DFT (r2SCAN) run on Li3AgCl4 (Pmn21) finished: volume = 21.8 Å³/atom
DFT (r2SCAN) run on Na2CdSn (P63/mmc) finished: volume = 27.0 Å³/atom [experiment: volume 27.25 Å³/atom (diffraction)]
r²SCAN+U run on Ca6FeRh3O12 (R32) finished: volume = 11.9 Å³/atom
DFT (r2SCAN) run on CaCdGe (P-62m) finished: volume = 22.9 Å³/atom